| Crystal | Symmetry | System | measured | Functional | Remark | Result |
|---|---|---|---|---|---|---|
| ordered CsI₀.₅Br₀.₅ | Fm3̄m | (001)-plane biaxial strain: -1.6% | - | DFT-PBEsol | - | static dielectric constant 8.1 |
| Ag₃Br₄Li | C2/m | - | - | DFT-HSE06 | - | calculated smallest direct gap 2.624 eV |
| CsAu3Se2 | P-3m1 | on the lattice of CsAu3S2 | - | DFT-PBE | doubtful | mean electron effective mass 0.39 electron masses |
| MoTi | Pm3̄m | constrained to the WMo lattice | - | DFT-PBE | without LO-TO splitting | highest zone-center phonon frequency 236 cm⁻¹ |
| Cl₄Zr | P2/c | uniaxially strained by -2.4% along [100] | unstrained Cl4Zr (P2/c): volume 27.82 Å³/atom (diffraction) | DFT (LDA) | - | volume 24.6 Å³ per atom |
| BaGaGeH | P3m1 | - | - | MACE-MPA-0 (machine-learned potential) | - | elastic constant C44 32.17 GPa; Poisson's ratio (Hill average) 0.218; longitudinal speed of sound in a polycrystal 3.757 km/s; transverse speed of sound in a polycrystal 2.255 km/s; elastic Debye temperature 266.5 K |
| ilmenite-type MgGeO3 | R-3 | at 3 GPa | MgGeO3 (Pbca) at ambient pressure: optical gap 5.68 eV (polycrystal, 295 K, diffuse reflectance) | DFT-PBE | - | calculated smallest direct gap 4.276 eV |
| Cl₈Li₆Mn | Fm3̄m | - | - | RPBE | - | volume 20.1 Å³ per atom |
| IrMo | R3̄m | - | - | DFT-PBE | - | density of states within about 0.2 eV of the Fermi level 0.829 states/eV per atom; mean Fermi velocity 6.229 10⁵ m/s; Drude plasma energy (mean over directions) 8.190 eV; Drude plasma energy (in the basal plane) 8.623 eV; Drude plasma energy (along c) 7.245 eV; resistivity times mean free path, ρλ (mean over directions) 5.447 10⁻¹⁶ Ω m² |
| ordered MnS₀.₅Te₀.₅ | Pm | uniaxially strained by +1.5% along [100] | - | DFT-PBEsol | - | volume 21.9 Å³ per atom |
| zinc-blende SZn | - | (001)-plane biaxial strain: -2% | - | DFT (LDA) | - | energy relative to the unstrained cell 5.153 meV/atom; mean in-plane stress, positive in tension -2.144 GPa |
| BiSbS3 | - | sheet | - | DFT-PBE | - | calculated band gap 0.87 eV |
| 1T-HfSe₂ | - | (0001)-plane biaxial strain: -0.5% | - | PBE+D3(BJ) | - | volume 24.0 Å³ per atom |
| Cd₅S₆Zn | P3m1 | (0001)-plane biaxial strain: -0.5% | - | DFT-PBEsol | - | volume 23.6 Å³ per atom |
| Cd₃O₁₀Se₃ | P2₁ | -4.5% biaxial strain parallel to (010), zero out-of-plane strain | - | PET-MAD-S 1.6 (machine-learned potential) | - | energy relative to the unstrained cell 24.05 meV/atom; mean in-plane stress, positive in tension -6.689 GPa |
| cubic perovskite O₃PbSn | - | at a pressure of 9 GPa | - | DFT-PBEsol | - | mean electron effective mass 0.26 electron masses |
| awaruite (FeNi₃) | - | (001)-plane biaxial strain: +1% | - | DFT-PBEsol | - | density 9.010 g/cm³; mean distance to the nearest neighbour 2.464 Å; shortest distance from Ni to its first shell of neighbours 2.464 Å; longest distance from Ni to its first shell of neighbours 2.490 Å; strain normal to the (001) plane -1.138 % |
| TiTaRuCu | F-43m | - | - | MACE-MPA-0 (machine-learned potential) | - | volume 15.2 Å³ per atom |
| Li4MoO4 | I4/m | - | - | PET-OMat-S (machine-learned potential) | - | volume 10.6 Å³ per atom |
| InGaAlN3 | Cc | - | - | PET-OMAD-S (machine-learned potential) | - | volume 12.3 Å³ per atom |
| Li₂O₆TiW | P4/m | - | - | AM05 | doubtful | hole mass (harmonic mean over directions) 1.779 m_e |
| EuP₂Sr | P6̄2m | - | - | PBE+U | - | formation energy -1.08 eV per atom |
| behierite (BO₄Ta) | - | - | - | DFT-r2SCAN | without LO-TO splitting | highest zone-center phonon frequency 1004 cm⁻¹ |
| FeMnNb₂ | P4/mmm | - | - | LAK | - | net magnetic moment 0.48 μB per atom |
| LaLuAl2O6 | Imm2 | - | - | DFT-PBE | - | formation energy -3.27 eV per atom |
| Cd₃Mg₂S₄Te | I4̄m2 | - | - | DFT-PBEsol | without LO-TO splitting | highest zone-center phonon frequency 356 cm⁻¹ |
| monoclinic CNa₂O₃ | - | +3% biaxial strain parallel to (001), zero out-of-plane strain | - | HSE06@PBE | - | calculated smallest direct gap 5.778 eV |
| AlBiMg₁₀ | C2 | - | - | DFT-PBE | doubtful: the k-mesh, or the interpolation on it, may be too coarse | density of states within about 0.4 eV of the Fermi level 0.439 states/eV per atom |
| EuPdCd | Pnma | - | - | PBE+U | - | net magnetic moment 2.38 μB per atom |
| ordered MoS₁.₂₅Se₀.₇₅ | Pm | - | - | PBE+D3(BJ) | - | shortest distance from Se to its first shell of neighbours 2.518 Å; longest distance from Se to its first shell of neighbours 2.532 Å |
| Ag₂AlO₄Sc | P3̄m1 | - | - | DFT-r2SCAN | - | hole mass (harmonic mean over directions) 0.810 m_e; shear modulus (Hill average) 46.02 GPa; Young's modulus (Hill average) 125.3 GPa; elastic constant C11 238.3 GPa; elastic constant C12 84.53 GPa |
| Co₂Ni₉Pt | P4/mmm | - | - | TPSS | - | calculated band gap 0.00 eV |